Crystal & Space group & Case & experimental value & Functional & Remark & Computed band gap [eV] \\
\hline
TiRu4Pt & F-43m & - & - & GGA-PBEsol & - & 0.00 \\
Ta$_2$Pd$_3$Ru$_3$Si$_4$ & I4/mmm, #139 & - & - & OFR2 & - & 0.00 \\
TaIrAl & P$\bar{6}$2m, #189 & - & - & HSE & - & 0.00 \\
SrO$_2$ & Immm, #71 & - & - & DD-r²SCANH & - & 6.19 \\
Ba2NH & R3m & - & - & mBJ & - & 2.38 \\
MgTa$_2$O$_6$ & C2/m, #12 & - & MgTa2O6 (P42/mnm): band gap 4.28 eV (absorption edge in optical transmission) & HSE & - & 6.13 \\
K3ZnF6 & P-1 & - & - & HSE & doubtful: a missing or small moment may come from starting with too little spin, or none & 0.00 \\
BaAg$_2$SiSe$_4$ & I222, #23 & - & BaAg2SiSe4 (tetragonal, I-42m): band gap 1.83 eV & PBE0 & - & 1.99 \\
MgScPdCu & F$\bar{4}$3m, #216 & - & - & HSE & - & 0.00 \\
Y$_3$AsTe$_2$ & P$\bar{3}$m1, #164 & +1.5% biaxial strain in the (0001) plane & - & r²SCAN & - & 0.00 \\
Si$_7$Ge$_9$ & P3m1, #156 & +1.6% uniaxial strain along [0001] & - & HSE & - & 0.69 \\
gamma′-Ni$_4$N & - & +2.4% biaxial strain in the (001) plane, other dimensions held & - & HSE & - & 0.00 \\
Mg2OS & Cm & - & - & HSE & - & 3.33 \\
Sn$_2$Si$_3$C$_4$Ge & P3m1, #156 & +1% uniaxial strain along [11-20] & - & HSE & - & 0.00 \\
MgSr$_2$Al$_7$ & P$\bar{4}$m2, #115 & on the lattice of MgLa2Al7 & - & HISS & - & 0.00 \\
zincblende HgTe & - & +1.5% biaxial strain in the (110) plane & unstrained HgTe (zincblende, F-43m): band gap 0.0 eV (298 K, zero-gap, direct) & PBEsol+SOC & doubtful: so small a gap may close between the k-points & 0.05 \\